{"formula": "C6H12CuN2O8", "sg": "No. 2", "xc": "r²SCAN+D3(BJ)", "GH [GPa]": 8.67, "Hill Young's modulus EH [GPa]": 22.40, "maximum atom-resolved spin moment [Bohr magnetons]": 0.683, "Voigt-Reuss-Hill Poisson ratio ν_VRH": 0.292}
{"formula": "Al6AsSb5", "sg": "Pmm2", "xc": "PET-OMat-S (machine-learned potential)", "Debye characteristic temperature from elastic data [K]": 291.0}
{"formula": "CsKNaYCl6", "sg": "No. 216", "xc": "optB88-vdW", "remark": "doubtful", "hole effective mass (harmonic mean over directions) [m_e]": 1.764}
{"formula": "ZrNi2In5", "sg": "No. 139", "xc": "PBEsol+DMFT", "long-time d-shell moment in the paramagnet (maximum over sites) [Bohr magnetons]": 0.038, "largest instantaneous d-shell moment m_inst [Bohr magnetons]": 0.927, "quasiparticle mass renormalisation": 1.117}
{"formula": "Y3Cu4As4", "sg": "Immm", "xc": "HSE06", "N(E) within ~0.4 eV of EF [states/eV per atom]": 0.321}
{"formula": "In2Ga2SeTe3", "sg": "No. 160", "case": "biaxial ε∥ = -2.4%, (0001) plane", "xc": "PBEsol", "remark": "doubtful", "N(E) within ~0.2 eV of EF [states/eV per atom]": 0.370, "energy relative to the unstrained structure [meV per atom]": 6.773}
{"formula": "germanium(II) selenide", "sg": "No. 139", "xc": "HSE06", "remark": "doubtful", "calculated band gap Eg [eV]": 0.30, "expt.": "GeSe (Pnma): band gap 1.2 eV (optical)"}
{"formula": "TaV2Nb2Si10", "sg": "No. 139", "xc": "r²SCAN", "N(E) within ~0.4 eV of EF [states/eV per atom]": 0.343}
{"formula": "Mn6ZnGe", "sg": "No. 187", "xc": "BEEF-vdW", "remark": "doubtful: it includes the strain energy of another functional's geometry", "ΔEf [eV atom⁻¹]": 0.10}
{"formula": "Ir3AgCu2", "sg": "No. 156", "xc": "mBEEF", "calculated band gap Eg [eV]": 0.00}
{"formula": "AgLi2PSe4", "sg": "No. 121", "xc": "PET-MAD-S 1.6+D3(BJ) (machine-learned potential)", "remark": "without LO-TO splitting", "maximum zone-center phonon frequency (no LO-TO splitting) [cm-1]": 425}
{"formula": "Ni3AuCu2", "sg": "No. 191", "xc": "PET-OMat-S (machine-learned potential)", "GH [GPa]": 64.35, "Hill Young's modulus EH [GPa]": 166.3, "elastic tensor component C11 [GPa]": 275.4, "elastic tensor component C12 [GPa]": 104.0, "elastic tensor component C13 [GPa]": 66.50, "elastic tensor component C33 [GPa]": 199.9}
{"formula": "CrPt2In", "sg": "No. 123", "xc": "PBEsol", "net spin moment [Bohr magnetons per atom]": 0.00}
{"formula": "CdHg2ZnS4", "sg": "Ama2", "xc": "PBEsol", "cell volume per atom [Å^3/atom]": 23.6}
{"formula": "SrWF6", "sg": "C2/m", "xc": "PBEsol", "E − E(P312) [meV per atom]": 11.18}
{"formula": "Mg2HgZnSeTe3", "sg": "No. 38", "xc": "mBEEF", "remark": "doubtful: it includes the strain energy of another functional's geometry", "total energy with respect to the Pmm2-ordered phase [meV per atom]": -25.84}
{"formula": "CsRbK2Cl4", "sg": "P2/m", "xc": "rSCAN", "50th-percentile optical transition energy [eV]": 11.13}
{"formula": "Ac2HfN2Te2", "sg": "No. 139", "xc": "HSE06", "photon energy at which the absorption coefficient reaches 10 μm⁻¹ [eV]": 2.619, "reflectivity R(λ = 589 nm) [%]": 28.44, "refractive index at a wavelength of 589 nm": 3.276, "extinction coefficient κ (λ = 589 nm)": 0.169, "refractive index at a wavelength of 193 nm": 2.376, "extinction coefficient κ (λ = 193 nm)": 2.234}
{"formula": "Mg2Sc2O5", "sg": "No. 194", "case": "uniaxial strain ε = -1.5% along [1-100]", "xc": "r²SCAN", "cell volume per atom [Å^3/atom]": 12.2}
{"formula": "Bi4As2O3", "sg": "P-3m1", "xc": "r²SCAN+D3(BJ)", "remark": "doubtful: the gap is so narrow that the bands may be crossed or inverted", "calculated band gap Eg [eV]": 0.12}
{"formula": "Mg2CuInSe4", "sg": "No. 1", "case": "Cm site ordering, fraction of unlike pairs = 54%", "xc": "MACE-MPA-0 (machine-learned potential)", "cell volume per atom [Å^3/atom]": 26.2}
{"formula": "Hg2MgSeTe2", "sg": "No. 156", "xc": "TM", "ΔEf [eV atom⁻¹]": -0.40}
{"formula": "Sn4Zr4CN", "sg": "C2/m", "xc": "r²SCAN", "N(E) within ~0.2 eV of EF [states/eV per atom]": 0.771}
{"formula": "ScTiCoZn", "sg": "P4mm", "xc": "PBEsol", "calculated band gap Eg [eV]": 0.00}
{"formula": "YScInN3", "sg": "Imm2", "xc": "PET-OMat-S (machine-learned potential)", "cell volume per atom [Å^3/atom]": 13.1}
{"formula": "NbMoAl6", "sg": "No. 123", "xc": "PBEsol+DMFT", "long-time d-shell moment in the paramagnet (maximum over sites) [Bohr magnetons]": 0.465, "largest instantaneous d-shell moment m_inst [Bohr magnetons]": 1.756, "quasiparticle mass renormalisation": 1.380}
{"formula": "PtAg3", "sg": "No. 139", "xc": "WC", "remark": "doubtful: it includes the strain energy of another functional's geometry", "ΔEf [eV atom⁻¹]": 0.02}
{"formula": "MgNiSn2O6", "sg": "No. 146", "case": "magnetic ordering: ferromagnetic", "xc": "HSE06", "calculated band gap Eg [eV]": 3.60}
{"formula": "Sr2CN2F2", "sg": "No. 164", "xc": "HSE06", "cell volume per atom [Å^3/atom]": 17.0}
{"formula": "4H-zinc monosulfide", "xc": "GLLB-SC", "calculated band gap Eg [eV]": 3.58, "expt.": "band gap 3.85 eV (4H)"}
{"formula": "CdAl4As2P2S", "sg": "No. 6", "xc": "HSE06", "smallest first-neighbour distance of arsenic [Å]": 2.441, "maximum first-shell As–neighbour separation r_max [Å]": 2.572}
{"formula": "AgAl4", "sg": "No. 166", "case": "uniaxial strain ε = -2.4% along [1-100]", "xc": "PBEsol", "N(E) within ~0.2 eV of EF [states/eV per atom]": 0.323, "energy relative to the unstrained structure [meV per atom]": 2.115, "longitudinal stress in uniaxial tension (+) or compression (−) [GPa]": -2.162}